First-principles data

Experiment gives unstrained Sb2Se3 (Pnma) a band gap of 1.15 eV.
Q: What does HSE06@PBE give for Sb2Se3 in Pnma (+2.25% biaxial strain in the (100) plane, other dimensions held)?
A: The theoretical band gap is 1.28 eV.

Task: estimate the CHGNet 0.3.0 (machine-learned potential) result for CsCl-type iron monoaluminide (+2% isotropic strain within the (001) plane).
Answer: elastic strain energy 3.977 meV per atom and mean in-plane stress σ∥ (positive = tensile) 2.611 GPa

Q: What does PBE give for orthorhombic YMgGe in Cmcm?
A: The theoretical density is 4.555 g cm⁻³, the average nearest-neighbor distance is 2.871 angstrom, the cell length a is 4.230 angstrom, the lattice parameter b is 10.62 angstrom, the c-axis length is 6.030 angstrom and the mean distance d_avg of the 10 nearest atoms from the Mg site is 3.083 angstrom.

Task: estimate the LDA result for trigonal ScGa5N6 in P3m1.
Answer: theoretical density 5.753 g cm⁻³, average nearest-neighbor distance 1.942 angstrom, cell length a 3.195 angstrom, c-axis length 15.60 angstrom and mean distance d_avg of the 4 nearest atoms from the Sc site 2.023 angstrom

Q: What does GFN1-xTB (tight binding) give for CuPt-ordered InAlP2?
A: The V/N is 23.8 Å³ per atom.

Q: What does LDA give for a sheet of CdNi2Br6 (in-plane uniaxial ε = +2%, ⊥ shortest lattice translation, other dimensions kept constant)?
A: The theoretical band gap is 0.59 eV.

Q: What does PBEsol give for tetragonal Li2CaGeO4 (lithium calcium germanate) in I-42m (-1.5% isotropic strain within the (001) plane)?
A: The strain perpendicular to the (001) plane is 2.620 %.

Q: What does PBEsol give for rhombohedral ScAlO3 (scandium aluminate) in R32?
A: The average electron effective mass is 1.81 m_e.

Task: estimate the r2SCAN result for cubic Bi2FeAlO6 in Fm-3m.
Answer: DOS spin polarization near EF -99.78 %

Q: What does PBEsol give for orthorhombic CuBiPCl in Pmn2_1?
A: The average electron effective mass is 0.23 m_e.

Q: What does PET-OMAD-S+D3(BJ) (machine-learned potential) give for Hg2ZnTe3 in Imm2 (+1.5% biaxial strain in the (010) plane)?
A: The V/N is 31.5 Å³ per atom.

Task: estimate the PBEsol result for trigonal Cs2TiF6 (cesium hexafluorotitanate) in P-3m1 (under uniaxial strain of +2.4% in the [1-100] direction).
Answer: elastic strain energy 0.891 meV per atom and uniaxial stress (tension positive) 0.762 GPa

Q: What does r2SCAN give for cubic Co2CrGa in Fm-3m?
A: The electronic density of states near the Fermi level (within about 0.2 eV) is 0.611 states/eV per atom, the average electron speed at the Fermi level is 2.254 10⁵ m/s, the DOS spin polarization near EF is 67.20 %, the Voigt–Reuss–Hill shear modulus is 93.84 GPa, the Young's modulus (Voigt–Reuss–Hill average) is 245.8 GPa and the elastic stiffness c11 is 270.3 GPa.

Q: What does PBE give for rhombohedral GeZnTe2 in R-3m?
A: The theoretical density is 6.415 g cm⁻³, the average nearest-neighbor distance is 2.923 angstrom, the cell length a is 4.173 angstrom, the c-axis length is 20.25 angstrom and the mean distance d_avg of the 6 nearest atoms from the Ge site is 2.979 angstrom.

Q: What does r2SCAN give for trigonal WHfSSe3 in P3m1 (remark: doubtful: it includes the strain energy of another functional's geometry)?
A: The formation energy from the elements is -0.92 eV/atom.

Q: What does PET-OMat-S (machine-learned potential) give for orthorhombic HfTaNb2N4 in Pmm2 (-0.5% isotropic strain within the (001) plane)?
A: The elastic strain energy is 1.071 meV per atom and the mean in-plane stress σ∥ (positive = tensile) is -3.137 GPa.

Q: What does TPSS give for orthorhombic Cd4SeTe3 in Pmm2?
A: The theoretical minimum direct band gap is 0.716 eV.

Q: What does r2SCAN give for hexagonal SiGe in P6_3/mmc?
A: The average electron speed at the Fermi level is 12.14 10⁵ m/s.

Task: estimate the SevenNet-0+D3(BJ) (machine-learned potential) result for monoclinic GeSi2N4 in Cc (under uniaxial strain of +0.8% in the [100] direction).
Answer: elastic strain energy 0.409 meV per atom and uniaxial stress (tension positive) 1.627 GPa

Task: estimate the PBE result for orthorhombic NaAlAsI in Fmmm (+1% isotropic strain within the (010) plane).
Answer: longest Na–X distance (X = first-shell neighbor) 3.550 angstrom and strain perpendicular to the (010) plane -0.405 %

Task: estimate the PBE result for Si3C2 in Cm (+1.6% uniaxial strain along [010]).
Answer: longest Si–X distance (X = first-shell neighbor) 2.392 angstrom and mean ε_trans -0.192 %

Q: What does PBEsol give for Pt3CuAl4 in R3?
A: The electronic density of states near the Fermi level (within about 0.2 eV) is 0.244 states/eV per atom.

Task: estimate the PET-OMat-S (machine-learned potential) result for monoclinic AgAlSSe in Cc.
Answer: incompressibility 57 GPa

In experiments on GaP (F-43m), the highest zone-centre phonon is 366 cm⁻¹ (300 K, infrared reflectivity).
Q: What does MS2 give for zinc-blende GaP in F-43m (remark: without LO-TO splitting)?
A: The highest phonon wavenumber at q = 0 (without LO–TO splitting) is 374 cm^-1.

Task: estimate the MACE-MPA-0+D3(BJ) (machine-learned potential) result for tetragonal KLaHf2O6 in I-42m (under uniaxial strain of -1.5% in the [001] direction).
Answer: elastic strain energy 2.670 meV per atom and uniaxial stress (tension positive) -4.296 GPa

Experimentally, SnO2 (P42/mnm) has a volume of 11.91 Å³/atom (diffraction).
Q: What does SevenNet-0+D3(BJ) (machine-learned potential) give for rutile tin dioxide in P4_2/mnm?
A: The V/N is 12.4 Å³ per atom.

Q: What does PBEsol give for hexagonal Zn5Ga in P-6m2 (under uniaxial strain of -1.5% in the [1-100] direction)?
A: The uniaxial stress (tension positive) is -0.526 GPa.

Q: What does PET-OMAD-S (machine-learned potential) give for alpha-gallium oxide (under uniaxial strain of -2% in the [0001] direction)?
A: The elastic strain energy is 3.156 meV per atom and the uniaxial stress (tension positive) is -5.268 GPa.

Q: What does optB88-vdW give for hexagonal WReS2Se2 in P-6m2 (P = 2 GPa) (remark: doubtful)?
A: The density of states at the Fermi level is 0.436 states/eV per atom.

Task: estimate the GLLB-SC result for trigonal CdZn3S4 in P3m1.
Answer: reciprocal of the direction-averaged inverse hole effective mass 0.570 m_e

Q: What does PBE give for tetragonal MnCuCd2 in P4/mmm (remark: doubtful)?
A: The average electron speed at the Fermi level is 4.895 10⁵ m/s.

Task: estimate the BLYP result for tetragonal Ca2CuNiO6 in P4/mmm (remark: doubtful: it includes the strain energy of another functional's geometry).
Answer: formation energy from the elements -1.52 eV/atom